## AlB2-type ScB2 in P6/mmm
GGA-PBE results
atomic volume: 10.1 Å3/atom
observed: volume = 10.08 Å³/atom (diffraction)

## CaAs2O6 in P-31m, trigonal
GGA-PBEsol results
atomic volume: 11.6 Å3/atom

## LaAuGe in P6_3mc, hexagonal
PET-OMat-S (machine-learned potential) results
atomic volume: 24.0 Å3/atom
observed: volume = 23.45 Å³/atom (diffraction)

## alpha-tin
GFN1-xTB (tight binding) results
atomic volume: 34.4 Å3/atom
observed: volume = 34.19 Å³/atom (diffraction)

## ordered Rb0.75K0.25I in Pm-3m, cubic
GGA-PBEsol results
atomic volume: 47.4 Å3/atom

## AlRhCu6 in P-6m2, hexagonal
GGA-PBEsol results
atomic volume: 12.0 Å3/atom

## ordered CoGe0.25Si0.75 in R3, rhombohedral
PET-OMAD-S (machine-learned potential) results
atomic volume: 10.9 Å3/atom

## B3N2P in I-4m2, tetragonal
AM05 results
atomic volume: 7.6 Å3/atom